{"compound": "hexagonal WC", "method": "PBEsol", "cell volume per atom [Å3/atom]": 10.3, "measured": "volume 10.38 Å³/atom (300 K, diffraction)"}
{"compound": "NaCl-type HfC", "system": "+0.5% uniaxial strain along [110]", "method": "HSE06", "cell volume per atom [Å3/atom]": 12.5}
{"compound": "Te", "space_group": "Pm-3m", "method": "r²SCAN", "cell volume per atom [Å3/atom]": 32.5, "measured": "Te (P3121): volume 33.94 Å³/atom (diffraction)"}
{"compound": "Pb2HgSeTe2", "space_group": "P1", "method": "HSE12s", "cell volume per atom [Å3/atom]": 32.9}
{"compound": "Zn2Ni2WTi", "space_group": "P-3m1", "method": "HSE06", "cell volume per atom [Å3/atom]": 13.1}
{"compound": "NaHHfF6", "space_group": "P1", "method": "PBEsol", "cell volume per atom [Å3/atom]": 13.7}
{"compound": "ordered Mg0.75Cd0.25O", "space_group": "Imm2", "method": "PET-MAD-S 1.6+D3(BJ) (machine-learned potential)", "cell volume per atom [Å3/atom]": 12.0}
{"compound": "Ta2CrFe", "space_group": "P4/mmm", "method": "BEEF-vdW", "cell volume per atom [Å3/atom]": 14.6}
{"compound": "CB4Cl6O", "space_group": "R3m", "method": "r2SCAN+D3(BJ)", "cell volume per atom [Å3/atom]": 21.3, "measured": "volume 22.69 Å³/atom (292 K, diffraction)"}
{"compound": "beta-cristobalite AlPO4", "method": "r²SCAN", "cell volume per atom [Å3/atom]": 17.5, "measured": "AlPO4 (P3121): volume 12.86 Å³/atom (diffraction)"}
{"compound": "Ga4BAs5", "space_group": "R3m", "method": "PBE0", "cell volume per atom [Å3/atom]": 21.0}
{"compound": "GaCuMg2S4", "space_group": "I-42m", "method": "LDA", "cell volume per atom [Å3/atom]": 19.7}